Formula  Space group  Case  Theory  Cell volume per atom [Å³ per atom]  measured
GaAs  P63/mmc  -  DFT (PBE)  19.8  GaAs (F-43m): volume = 22.59 Å³/atom (diffraction)
Ti₃HfO₈  P2/m  -1% biaxial strain parallel to (100)  GFN1-xTB (tight binding)  9.7  -
NiCoGeSi  Pmm2  -  DFT (PBEsol)  11.9  -
CuCe₂S₄  I4/mmm  -  SevenNet-0 (machine-learned potential)  21.4  -